Simulation summary

## trirutile NiO₆Ta₂, ↑↓↑↓ spin stacking of (001) planes
LDA (VWN) results
largest atomic spin magnetic moment: 1.506 μB
experimental value: NiO6Ta2 (P42/mnm): ordered moment 1.6 μB (for Ni, 1.5 K, neutron powder diffraction)

## BrINi, freestanding sheet, in-plane εxx = εyy = +1%
HSEsol results
largest atomic spin magnetic moment: 1.496 μB

## VNbO4 (Pmma)
HSE06 results
largest atomic spin magnetic moment: 1.159 μB

## Co2SO5 (C2)
PBE+U results
largest atomic spin magnetic moment: 2.730 μB

## O₄SiV (I4₁md, tetragonal)
revTPSS results
largest atomic spin magnetic moment: 0.995 μB

## O₄TaV (I4₁md, tetragonal)
r2SCAN results
largest atomic spin magnetic moment: 1.844 μB

## As₂Cd₃I₂Mn (P3m1, trigonal), -1% strain applied along the [1-100] axis
PBEsol results
largest atomic spin magnetic moment: 4.202 μB
ΔE vs. the undeformed cell: 0.395 meV atom⁻¹
uniaxial stress (tension positive): -0.362 GPa

## AgCsF₆Mn (Imma, orthorhombic)
r2SCAN results
largest atomic spin magnetic moment: 3.380 μB